First-principles data

1. Cs2BiSbTe4 [Pm], 1 + 1 superlattice: PET-OMat-S (machine-learned potential) mean atomic volume 41 A^3/atom
2. Cr$_8$InGa [P4/n], (2,2) superlattice: PET-OMat-S (machine-learned potential) mean atomic volume 13 A^3/atom
3. In2H2SeS [P1], 1 + 1 superlattice: rev-vdW-DF2 mean atomic volume 24 A^3/atom
4. Ba$_2$Ag$_4$Zn$_2$SiGe [Pmm2], (1,1) superlattice: r2SCAN mean atomic volume 23 A^3/atom
5. TaNb$_3$Co$_4$ [I4mm]: PBEsol mean atomic volume 14 A^3/atom
6. RhAuCd$_2$In$_2$ [P4mm], (1,1) superlattice: r2SCAN+SOC mean atomic volume 22 A^3/atom
7. SnSb [Pmna], 4 + 4 superlattice: r2SCAN mean atomic volume 28 A^3/atom; vs measured: SnSb (Fm-3m): volume = 28.79 Å³/atom (diffraction)
8. KBaP [F-43m]: r2SCAN mean atomic volume 37 A^3/atom
9. SrCo2Ga [Pmmn]: MACE-MPA-0 (machine-learned potential) mean atomic volume 20 A^3/atom
10. CdHgSn$_2$Se$_2$ [Pmma], (2,2) superlattice: PBEsol mean atomic volume 25 A^3/atom
11. BaCa$_2$SnO [P4/mmm]: PBEsol mean atomic volume 25 A^3/atom
12. ScZrN$_2$ [P4/mmm]: r2SCAN-L mean atomic volume 12 A^3/atom
13. Ti$_8$CoIr [P2$_1$/m], (2,2) superlattice: SG4 mean atomic volume 15 A^3/atom
14. V2Ni3Pd3 [Pmmm], 1 + 1 superlattice: PBEsol mean atomic volume 12 A^3/atom
15. SrPbBr [R$\bar{3}$m]: PBEsol mean atomic volume 33 A^3/atom
16. Na2Cu2BrClI2 [P3m1], 2 + 2 superlattice: PET-OMat-S (machine-learned potential) mean atomic volume 31 A^3/atom